WC gives rock-salt SrTe (Fm-3m) (-1.5% biaxial strain in the (001) plane) a theoretical lowest direct band-gap energy E$_{dir}$ of 2.243 eV. In experiments on unstrained SrTe (Fm-3m), the smallest direct gap is 3.6 eV (optical spectroscopy).

PBE+U gives EuCoZn$_{4}$ (Pmma) a formation energy from the elements of -0.13 eV/atom.

LDA predicts that Sr$_{2}$FeOsO$_{6}$ (P4/mmm) (ordered P4/mmm structure with 33% unlike-atom pairs) (remark: doubtful) has a total magnetic moment per atom of 0.43 Bohr magnetons per atom.

rVV10 gives zinc germanium nitride (P-6m2) (cell parameters taken from ZnSiN$_{2}$) a theoretical VBM–CBM gap of 0.00 eV. Experimentally, unstrained ZnGeN2 (Pna21) has a band gap of 3.4 eV (photoluminescence).

PBE0@PBE gives a 2D form of molybdenum diselenide (both in-plane lattice constants changed by +3%) an electron affinity χ of 3.45 eV.

PBEsol predicts that CdZnSe2 (R3m) has a ΔE relative to P3m1 of -2.95 meV per atom.

PET-OMAD-S (machine-learned potential) gives Mg2ZnSn2 (P2/c) a formation energy from the elements of -0.01 eV/atom.

GFN1-xTB (tight binding) predicts that R8 silicon (R-3) has a bulk modulus B$_{0}$ of 72 GPa. When it is measured, the bulk modulus is 108 GPa (Si-XII (r8), pressure derivative fixed at 5, compression).